Simulation summary

Crystal	Symmetry	System	Theory	Result	experimental value
Co2ClF5	C2, no. 5	-	r²SCAN	density ρ 3.79 g/cm3; signed distance to the hull of all other phases (positive above) 69 meV/atom; cohesive energy (E_coh) 3.77 eV/atom	-
NaClO4	F-43m, no. 216	-	GGA-PBE	heat of formation -0.4 eV/atom	NaClO4 (Cmcm): formation enthalpy -383.3 kJ/mol (298.15 K, evaluated thermochemical table)
Y2InAs	Cmcm	compare: mixture	LDA	LDA equilibrium volume 24.76 A^3/atom; E_form calculated within the LDA -1.068 eV/atom	-
UTaN2	Pnma	-	r²SCAN	site magnetic moment (max.) 1.42 μB; net magnetization 0.00 T; abs(P(EF)) 0.0 %; ferromagnetic stabilization energy relative to the lowest competing magnetic order -5 meV per magnetic atom	-
BaNiSe2	P4/nmm, no. 129	transition: Néel	r²SCAN linear response, Monte Carlo	Néel temperature from linear-response theory 116 K	-
K2CuSe2	Pmm2, no. 25	no spin	r²SCAN	volume per atom 28 A^3/atom	-
KAuF4	I41/a	-	GGA-PBE	heat of formation -1.8 eV/atom	-
Y2WO6	P-421m, no. 113	-	GGA-PBE	magnetic moment 0.0 μB per atom	-
Mn(NH3)S	P-1, no. 2	-	r²SCAN+rVV10	signed distance to the hull of all other phases (positive above) -1 meV/atom	-
RbAgBr3Cl	C2	-	r²SCAN+rVV10	density ρ 4.22 g/cm3; signed distance to the hull of all other phases (positive above) 59 meV/atom; cohesive energy (E_coh) 2.53 eV/atom	-
CrMnAs	P4/nmm, no. 129	-	r²SCAN+rVV10	density ρ 6.38 g/cm3; signed distance to the hull of all other phases (positive above) 27 meV/atom; cohesive energy (E_coh) 3.72 eV/atom; DOS at EF 0.19 per eV per atom	-
Ti2CdB2	P-6m2, no. 187	-	r²SCAN	magnetic moment 0.0 μB per atom	-
Y2Ni2Ga	Immm, no. 71	-	r²SCAN	magnetic moment 0.0 μB per atom	-
Ca2LuRuO6	P21/c, no. 14	-	r²SCAN	magnetic moment 0.0 μB per atom	-
ordered BiI0.5Br0.5	C2/m, no. 12	-	HSEsol	magnetic moment 0.0 μB per atom	-
LiLa2FeO6	R-3, no. 148	-	r²SCAN+rVV10	magnetic moment 0.0 μB per atom	-
Al3BP4O16	I-4	-	r²SCAN	magnetic moment 0.0 μB per atom	-
CsAlF3	I4mm	-	r²SCAN	calculated lowest direct bandgap 3.83 eV	-
BaHfN2	P4/nmm, no. 129	-	r²SCAN	bulk modulus B0 112 GPa	-
Li4CoFe2O7	C2, no. 5	-	r²SCAN+U	density ρ 3.40 g/cm3	-
AgAuBr3Cl	Cc, no. 9	no spin	r²SCAN+rVV10	calculated band gap Eg 0.6 eV	-
He2CoFeF6	P4/mmm	-	r²SCAN+U	magnetic moment 0.0 μB per atom	-
U5O13	Pbcm	-	r²SCAN+U	magnetic moment 0.0 μB per atom	-
lanarkite-type Pb2MoO5	-	-	r²SCAN	volume per atom 17 A^3/atom	volume 17.19 Å³/atom (293 K, diffraction)
(C2H3NCl2)(C3N3Cl3)(Cl2)	P1, no. 1	-	r²SCAN+D4	heat of formation -0.1 eV/atom	-
LiMnF3	P21, no. 4	-	r²SCAN	magnetic moment 0.5 μB per atom	-
Ra2HgGe	Fm-3m, no. 225	-	HSE	calculated lowest direct bandgap 0.55 eV	-
CoO2	I-42d, no. 122	-	r²SCAN+U+rVV10	heat of formation -0.6 eV/atom	-
SnReF6	R-3, no. 148	-	r²SCAN	heat of formation -2.3 eV/atom	-
LiMgPt2	I4/mmm, no. 139	-	r²SCAN	bulk modulus B0 126 GPa	-
ScNiGe	Pnma, no. 62	-	r²SCAN	magnetic moment 0.0 μB per atom	-
Ba2Hf2O5Cl2	I4/mmm	-	HSE	calculated band gap Eg 5.6 eV	-